We ran OFR2 on BaO4 (C2/c) and found that its cell volume per atom is 13.7 Å^3/atom.

We ran AM05 on orthorhombic Pd2MgCa2 (#71) (under biaxial strain of +2.4% in the (001) plane, other dimensions fixed) and found that its DOS near E_F (about ±0.2 eV) is 0.428 states/eV per atom.

We ran PBEsol on Sc2Zr2Ag (I4/mmm) and found that its cell volume per atom is 21.2 Å^3/atom.

We ran LDA on AlB2-type scandium diboride (biaxial ε_∥ = -0.8%, (0001) plane) and found that its cell volume per atom is 9.5 Å^3/atom. When unstrained ScB2 (P6/mmm) is measured, the volume is 10.08 Å³/atom (diffraction).

We ran r2SCAN on orthorhombic Rb2IBrF2 (#63) and found that its conduction-band effective mass is 1.02 m_e.

When tetragonal InAgI4 (#82) (external pressure of 3 GPa) is calculated with HISS+SOC, the cell volume per atom is 35.4 Å^3/atom.

When Rb4HCl2Br (P2/m) is calculated with PBEsol, the Debye temperature from elastic constants is 164.1 K.

When tetragonal BeNaP (#129) is calculated with HSE06, the cell volume per atom is 15.6 Å^3/atom.

When monoclinic HSbS2 (#12) (biaxial ε_∥ = +1.6%, (010) plane) is calculated with rVV10 (remark: without LO-TO splitting), the highest-frequency Γ mode without LO–TO splitting is 2497 cm-1.

When rhombohedral AlCuGe2O6 (#146) (external pressure of 8 GPa) is calculated with PBEsol (remark: without LO-TO splitting), the highest-frequency Γ mode without LO–TO splitting is 724 cm-1.

We ran LDA on Cu2GeS3 (Cmc21) and found that its calculated energy gap is 0.54 eV. In experiments on Cu2GeS3 (Cc), the band gap is 1.65 eV (powder, 295 K, quantum-efficiency edge).

When triclinic SiAsS (#2) (-1.2% uniaxial deformation along [100]) is calculated with HSE06+D3, the calculated energy gap is 2.06 eV.

When rhombohedral Cd3Mg2S5 (#166) (biaxial ε_∥ = +1%, (10-10) plane) is calculated with PBEsol, the lowest Γ-point phonon frequency excluding acoustic modes (imaginary reported as negative) is 49.46 cm-1.

We ran PBEsol on rhombohedral InScN2 (#166) (remark: without LO-TO splitting) and found that its highest-frequency Γ mode without LO–TO splitting is 610 cm-1.

When Ag (Fm-3m) (+0.75% biaxial strain in the (110) plane) is calculated with SCC-DFTB (tight binding), the cell volume per atom is 19.4 Å^3/atom. Experimentally, unstrained Ag (Fm-3m) has a volume of 17.06 Å³/atom (diffraction).

When SnGeSb2Te5 (R3m) is calculated with r2SCAN+rVV10, the lowest Γ-point phonon frequency excluding acoustic modes (imaginary reported as negative) is 25.90 cm-1.